Computed values

DFT-LDA run on ScGe₂GaTe₅ (P3m1) finished: formation energy = -0.41 eV per atom
revPBE run on Ru₂Cu (P4/mmm), lattice parameters set to Al₂Cu values finished: magnetic moment = 0.41 μB per atom
PBE+U run on MnFeF₄ (P4̄m2) finished: formation energy = -2.72 eV per atom
AM05 run on Si2CO6 (C222), at 5 GPa (remark: doubtful) finished: hole mass (harmonic mean over directions) = 2.132 m_e
r2SCAN meta-GGA run on SnSi₅C₆ (C2), biaxially strained by +0.8% in the (100) plane finished: lattice constant a = 9.960 Å, lattice constant b = 4.504 Å, lattice constant c = 6.369 Å, density = 4.060 g/cm³, mean distance to the nearest neighbour = 1.910 Å, shortest distance from C to its first shell of neighbours = 1.884 Å
DFT (PBEsol) run on δ-molybdenum mononitride (P6₃mc), uniaxial strain ε = -2% along [0001] (remark: doubtful: the average over energy may be far from the value at the Fermi level itself, and can even change the other way) finished: density of states within about 0.4 eV of the Fermi level = 0.383 states/eV per atom
r2SCAN meta-GGA run on V₃TaNb₂C₆ (P6̄), [112̄0]–[11̄00] shear strain: +3.6% finished: calculated band gap = 0.00 eV
DFT (PBE) run on MnFe₂Ni₂ (I4mm) finished: density of states within about 0.2 eV of the Fermi level = 1.279 states/eV per atom, spin polarisation near the Fermi level = 5.09 %, largest spin moment on one atom = 2.325 μB
DFT (PBEsol) run on Co₂NI (P3m1) (remark: doubtful) finished: magnetic moment = 0.14 μB per atom
r2SCAN meta-GGA run on TiAgAl (P3m1) (remark: without LO-TO splitting) finished: highest zone-center phonon = 297 cm⁻¹
DFT (PBEsol) run on bismuth iron oxide (BiFeO₃) (R3m) finished: magnetic moment = 0.00 μB per atom; vs observed: BiFeO3 (perovskite): saturation moment per atom 0.01 μB (in a saturating field, 5 K, weak ferromagnetism of canted antiferromagnet, epitaxial film, SQUID magnetometry)
AM05 run on MnFe₂Ni₃ (P2/m), biaxially strained by -1.5% in the (001) plane finished: magnetic moment = 1.34 μB per atom
MACE-MPA-0 (machine-learned potential) run on SrInSn (P6₃/mmc) finished: volume = 31.3 Å³ per atom
DFT (PBEsol) run on Cu2ZnSnSe4 (I-42m), -1.6% biaxial strain in the (110) plane finished: lattice constant a = 5.662 Å, lattice constant c = 11.15 Å, density = 5.829 g/cm³, mean distance to the nearest neighbour = 2.406 Å, shortest distance from Se to its first shell of neighbours = 2.372 Å, longest distance from Se to its first shell of neighbours = 2.585 Å; vs observed: unstrained Cu2ZnSnSe4 (stannite, I-42m): a = 5.684, c = 11.353 Å (XRD), density 5.67 g/cm³ (298 K)
DFT (PBE) run on In₃Al₂GaSe₆, nanosheet, +2.25% uniaxial strain along the shortest lattice vector (remark: doubtful) finished: electron affinity = 4.61 eV
GLLB-SC run on zinc-blende aluminium nitride, biaxially strained by +1% in the (111) plane finished: calculated smallest direct gap = 5.946 eV; vs observed: AlN (F-43m): smallest direct gap 5.93 eV (film, spectroscopic ellipsometry)
DFT (PBEsol) run on ordered Sn₀.₃₇₅Si₀.₆₂₅ (P3m1) finished: volume = 25.0 Å³ per atom
PBE+D3(BJ) run on Mg₃CdZn₂O₆ (P3m1), uniaxial strain ε = -1% along [112̄0] finished: calculated smallest direct gap = 0.600 eV
DFT (PBE) run on Pb₂SnTiO₆ (Fm3̄m) finished: electron effective mass = 0.31 electron masses
DFT (PBE) run on WMnB8 (P2/m) finished: mean distance from the W site to its 12 nearest neighbours = 2.267 Å
DFT (PBEsol) run on In2AlBN4 (Cm) finished: volume = 11.4 Å³ per atom
MACE-MPA-0 (machine-learned potential) run on CoNi₂Cu₂ (R3m), biaxially strained by -1% in the (0001) plane finished: volume = 11.1 Å³ per atom
HSE06@PBE run on ordered SnSe₁.₂₅S₀.₇₅ (Cm), +4.5% [001] uniaxial strain, lateral dimensions fixed finished: calculated band gap = 1.31 eV
PBE+D3(BJ) run on BiSb₃Se₂Te₄ (Pm) finished: mean distance from the Bi site to its 6 nearest neighbours = 3.048 Å
DFT (PBE) run on Nb2ZrO6 (Immm), -0.75% biaxial strain in the (001) plane finished: longest distance from O to its first shell of neighbours = 2.557 Å, strain normal to the (001) plane = 0.824 %
HSE06@PBE run on LaBiGa2O6 (P4/mmm), at 6 GPa finished: calculated band gap = 4.07 eV
rev-vdW-DF2 run on Pb5Ge3O8 (Cm), -1% biaxial strain in the (010) plane finished: volume = 17.5 Å³ per atom
PBE+D3(BJ) run on NbPBr (P6̄m2) finished: density = 5.882 g/cm³, mean distance to the nearest neighbour = 2.575 Å, lattice constant a = 3.322 Å, lattice constant c = 12.04 Å, mean distance from the Br site to its 3 nearest neighbours = 2.650 Å
MACE-MPA-0 (machine-learned potential) run on strontium boride (SrB₆) (Pm3̄m) finished: longitudinal speed of sound in a polycrystal = 9.003 km/s, transverse speed of sound in a polycrystal = 5.119 km/s, elastic Debye temperature = 775.5 K; vs observed: Debye temperature 889 K
DFT-LDA run on beta-germanium(II) telluride finished: volume = 25.5 Å³ per atom; vs observed: volume 27.16 Å³/atom (diffraction)
MS2 run on HfMn6Sn6 (P6/mmm), spins alternating (0001) planes finished: magnetic moment = 0.00 μB per atom
DFT (PBE) run on MnCo2NiC2 (C222) finished: lattice constant a = 4.868 Å, lattice constant b = 8.404 Å, lattice constant c = 8.241 Å